Compound & Symmetry & Functional & Volume [Å³/atom] & lab value \\
\hline
RbMnF4 & P21/c & r²SCAN+U & 15.3 & volume 15.33 Å³/atom (293 K, diffraction) \\